Crystal; Space group; System; measured; Functional; Remark; Result
Ca2ScO3; Immm; -; -; r2SCAN; -; bulk modulus 138 GPa
In₃Ni₂Ca₃; P6̄2m; -; -; r2SCAN; -; magnetic moment 0.00 μB/atom
Zn₃CdO₄; I4̄2m; -; Zn3CdO4 (alloy, P63mc): band gap 2.46 eV (film, near-band-edge luminescence); HSE06; -; "calculated least direct gap 1.89 eV; calculated band gap with spin-orbit coupling 1.88 eV; density 6.00 g/cm³; energy above competing phases 31 meV/atom"
TaLi₃O₄; P2/c; -; TaLi3O4 (alloy, Fm-3m): band gap 4.65 eV; G₀W₀@r2SCAN; -; calculated band gap by G0W0 7.20 eV
CrSI; Pmmn; -; -; HSE06; -; calculated least direct gap 1.52 eV
Pt₂Ta; Immm; -; -; r2SCAN; -; formation energy -0.80 eV/atom
TaCuO₃; C2/m; temperature: 1600; -; PET-MAD; -; difference between the largest and the smallest expansion along the cell's axes, from 300 K to 1600 K, in dynamics under a universal potential 8.5 10⁻⁶/K
Al₁₆Ru₇Sc₆; Fm3̄m; (210)-oriented surface; -; r2SCAN+rVV10; -; surface energy 2.11 J/m2
GaNi₂Fe₂; R3̄m; -; -; r2SCAN; -; magnetic moment 1.34 μB/atom
alpha-FeB₂O₄; -; (012)-oriented surface; -; r2SCAN; perhaps lowered by a distortion; surface energy 0.97 J/m2
SrPd2Ga3; Cmcm; -; -; r2SCAN; -; formation energy -0.68 eV/atom
Heusler PbPd₂Y; Fm3̄m; -; -; r2SCAN; -; bulk modulus 106 GPa
Pt₈U; I4/mmm; (301)-oriented surface; -; r2SCAN+rVV10; -; work function 4.99 eV
GaBa; R3̄m; -; -; r2SCAN; -; "density 4.36 g/cm³; energy above competing phases 6 meV/atom; cohesive energy 2.92 eV/atom; states at Fermi level 0.30 per eV per atom"
W₃Ta₅; P4/mmm; (214)-oriented surface; -; r2SCAN; -; surface energy 3.30 J/m2
Bi7Zn16AlV8O48; P1; -; -; r2SCAN; -; "shear modulus 33 GPa; Young's modulus 86 GPa"
Ir₂NdB₂; Fddd; -; -; r2SCAN; -; bulk modulus 204 GPa
BGO (Bi₄Ge₃O₁₂); -; neutral point defect V_O; -; r2SCAN; -; change of the net moment by a vacancy 0.00 μB
La3Al5O12; Ia-3d; interstitial C; -; r2SCAN, against HSE06's band edges; -; "defect's donor level, below the conduction-band bottom 1.29 eV; defect's deepest level, from the nearer band edge 2.48 eV"
Cu₂Sr₄O₇; P2₁/c; -; -; r2SCAN; -; bulk modulus 106 GPa
PtCuS₂; Pmna; -; -; r2SCAN; -; formation energy -0.39 eV/atom
La₄SiO₂; Cmcm; -; -; r2SCAN; the magnetic order is undecided; "largest atomic moment 0.09 μB; magnetisation 0.06 T; size of the spin polarisation at Fermi level 15 %"
Sc₃BiS₆; P2₁/m; -; -; r2SCAN+rVV10; -; "electrons' distance to the next band at their edge 0.38 eV; holes' least distance to the next band, among the states near their edge 0.07 eV; hole mass in the lightest direction 0.58 mₑ; hole mass in the heaviest direction 1.93 mₑ; distance from the holes' edge to the other spin's 0.00 eV; holes' distance to the next band at their edge 0.19 eV"
Sb₁₆Te₃; R3̄m; -; -; r2SCAN+rVV10; -; formation energy -0.03 eV/atom
RhSi; P2₁/c; -; volume 13.04 Å³/atom (diffraction); r2SCAN; -; volume 13.2 Å³/atom
Sn₁₅TiMg₁₆O₄₈; R3; -; -; r2SCANh; -; "calculated band gap with spin-orbit coupling 4.58 eV; density 5.57 g/cm³; energy above competing phases 15 meV/atom"
AuNi₃La₄; Pmm2; -; -; r2SCAN; -; "density 8.02 g/cm³; energy above competing phases 22 meV/atom; cohesive energy 4.54 eV/atom; states at Fermi level 0.80 per eV per atom"
HP3-SiS₂; -; gap: HSE06; -; the Bethe-Salpeter equation (on r2SCAN's bands); -; "binding energy of the lowest singlet exciton by the Bethe-Salpeter equation 0.209 eV; separation of the lowest singlet from the first that isn't dark 0.000 meV"
IrCrO₄; Cmmm; -; -; r2SCAN; -; "shear modulus 115 GPa; Young's modulus 299 GPa"
ZrHf₂Si₂; P4/mbm; -; -; r2SCAN; -; "elongation of the equilibrium shape 1; flatness of the equilibrium shape 1.03; share of the equilibrium shape on its main form of face 45 %; mean surface energy of the equilibrium shape 2.102 J/m²; formation energy of a 5 nm particle -0.555 eV per atom; sphericity of the equilibrium shape 0.96"
HgAg₂GeTe₃S; Cm; -; -; HSE06+D3; -; magnetic moment 0.00 μB/atom
YMgGa; P-62m; -; -; r2SCAN+rVV10; -; bulk modulus 66 GPa